formula & symmetry & case & functional & remark & result & experiment \\
\hline
TiVC$_2$ & Imma, no. 74 & - & PBE & - & E$_{form}$ -0.67 eV/atom & - \\
Hf$_3$GeO$_8$ & P$\bar{4}$m2, no. 115 & - & PBEsol & - & mean atomic volume 10.6 Å^3/atom & - \\
CsSrBr$_3$ & Pnma, no. 62 & - & PBE & - & electron effective mass m* 0.34 m₀ & - \\
SrTiO3 & P4mm & - & PBEsol & - & E$_{form}$ -3.28 eV/atom & SrTiO3 (cubic, Pm-3m): formation enthalpy = -1670.7 kJ/mol (298 K) \\
Ag$_3$Zn & Pm$\bar{3}$m, no. 221 & - & PET-OMat-S (machine-learned potential) & - & lowest optical phonon frequency at Γ (imaginary shown as negative) 93.57 1/cm & - \\
CrHf$_4$NbN$_6$ & P$\bar{3}$m1, no. 164 & +2.4% [0001] uniaxial strain, lateral dimensions fixed & PBEsol & - & density of states N(E) averaged over approximately E$_F$ ± 0.4 eV 0.324 states/eV per atom; spin polarization P close to the Fermi level -5.82 %; maximum local spin moment 1.997 Bohr magnetons; uniaxial stress (+ tensile, − compressive) 9.399 GPa & - \\
2H-BaMnO3 & P63/mmc & spins alternating (0001) planes & PBE & - & maximum local spin moment 2.490 Bohr magnetons; total energy relative to the ferromagnetically initialized calculation -226.0 meV per Mn atom & BaMnO3 (P63/mmc): ordered moment = 1.31 μB (for Mn, 1.7 K, neutron powder diffraction) \\
Sc$_3$Fe$_2$Si$_3$ & Cmcm, no. 63 & - & TPSS & - & density of states N(E) averaged over approximately E$_F$ ± 0.4 eV 0.599 states/eV per atom & - \\
W2ReO9 & P4/mmm & - & revPBE & doubtful: it includes the strain energy of another functional's geometry & E$_{form}$ -1.83 eV/atom & - \\
CrC & Fm-3m & - & PET-OMat-S (machine-learned potential) & - & Hill shear modulus 178.3 GPa; aggregate Young's modulus Y (VRH) 442.9 GPa; elastic stiffness c11 587.9 GPa; elastic stiffness c12 134.3 GPa; elastic stiffness c44 151.8 GPa; Voigt-Reuss-Hill Poisson ratio ν$_{VRH}$ 0.241 & - \\
CoAuIn2 & Cmmm & +2% biaxial strain in the (100) plane & PET-OMat-S (machine-learned potential) & - & strain energy 5.237 meV/atom; average of the two in-plane principal stresses (tension taken as positive) 2.068 GPa & - \\
AgCu$_2$Al & P3m1, no. 156 & at 7.5 gigapascals & LDA (VWN) & - & density of states N(E) averaged over approximately E$_F$ ± 0.4 eV 0.253 states/eV per atom & - \\
PdLi$_{2}$I$_{6}$ & I4/mmm, No. 139 & pressurized to 1.5 GPa & PBE & - & cell parameter a 8.312 Å; unit cell dimension c 8.784 Å; density 4.825 g/cm3; nearest-neighbor distance averaged over all atoms 2.910 Å; shortest bond length from I to its first coordination sphere 2.690 Å; longest I–neighbour distance in the first coordination sphere 3.401 Å & - \\
CaGe$_3$Se$_2$S$_2$ & P4/mmm, no. 123 & - & PET-MAD-S 1.6 (machine-learned potential) & - & mean atomic volume 22.4 Å^3/atom & - \\
Cd2SSe & P3m1 & - & PET-OMAD-S (machine-learned potential) & - & lowest optical phonon frequency at Γ (imaginary shown as negative) 36.45 1/cm & - \\
scheelite-type CaMoO4 & I41/a & - & PBEsol & - & mean atomic volume 12.8 Å^3/atom & volume = 12.98 Å³/atom (diffraction) \\
ordered WS$_{0.5}$Se$_{1.5}$ & P3m1, no. 156 & - & HSE06@PBE & - & calculated band gap E$_g$ 1.24 eV & - \\
ordered InSe$_{0.75}$S$_{0.25}$ & P3m1, no. 156 & - & PBEsol+D3 & - & mean atomic volume 27.5 Å^3/atom & - \\
ZrTiN2 & P4/mmm & +0.5% uniaxial strain along [001] & PBE & without LO-TO splitting & highest-frequency Γ mode without LO–TO splitting 551 1/cm & - \\
trigonal K$_2$GeF$_6$ & - & uniaxial strain ∥ [0001]: +0.75% & PBEsol & - & cell parameter a 5.622 Å; unit cell dimension c 4.680 Å; density 3.433 g/cm3; nearest-neighbor distance averaged over all atoms 2.046 Å; shortest bond length from Ge to its first coordination sphere 1.820 Å; longest Ge–neighbour distance in the first coordination sphere 1.820 Å & unstrained K2GeF6 (P-3m1): a = 5.62, c = 4.65 Å (Debye-Scherrer X-ray powder diffraction), density = 3.32 g/cm³ \\
KYSn$_2$O$_6$ & P4/mmm, no. 123 & - & TPSS & - & direction-averaged hole mass m$_h$ (harmonic mean) 1.611 m₀ & - \\
YPt$_2$Ga$_2$ & I4/mmm, no. 139 & ε$_{biax}$ = -1.5% in the (110) plane & PBE & - & density of states N(E) averaged over approximately E$_F$ ± 0.2 eV 0.526 states/eV per atom; average of the two in-plane principal stresses (tension taken as positive) -1.152 GPa & - \\
LaAgTi$_2$O$_6$ & P4/mmm, no. 123 & ε$_{biax}$ = +2.4% in the (001) plane & PBEsol & - & strain energy 12.59 meV/atom; average of the two in-plane principal stresses (tension taken as positive) 7.316 GPa & - \\
dhcp Pd & - & - & PET-OMat-S (machine-learned potential) & - & mean atomic volume 15.4 Å^3/atom & Pd (Fm-3m): volume = 14.71 Å³/atom (diffraction) \\